First-principles data

crystal & space group & method & isotropic shear modulus [GPa] & isotropic Young's modulus [GPa] & isotropic Poisson's ratio & elastic constant C11 [GPa] & elastic constant C12 [GPa] & elastic constant C13 [GPa] & experiment \\
\hline
rock-salt CaTe & Fm-3m & r2SCAN+D3 & 27.7 & 68.1 & 0.228 & 97.4 & 13.9 & 13.9 & - \\
Mg2Si & Fm-3m & r2SCANh & 52.3 & 121 & 0.159 & 131 & 23.4 & 23.4 & shear modulus 47.6 GPa (Voigt average from measured stiffnesses), Young's modulus 120 GPa (antifluorite), Poisson's ratio 0.18, C11 121 GPa, C12 22 GPa \\
tetraberyllium boride (Be$_{4}$B) & P4/nmm, #129 & B3LYP & 154 & 339 & 0.0961 & 381 & -10.7 & 51.9 & shear modulus 135 GPa (ceramic, contains BeO and BeB2 impurities and some porosity), Poisson's ratio 0.094 (ceramic, 1.5% voids) \\
β-lithium gallate & - & BEEF-vdW & 49.6 & 125 & 0.260 & 168 & 64.1 & 45.8 & - \\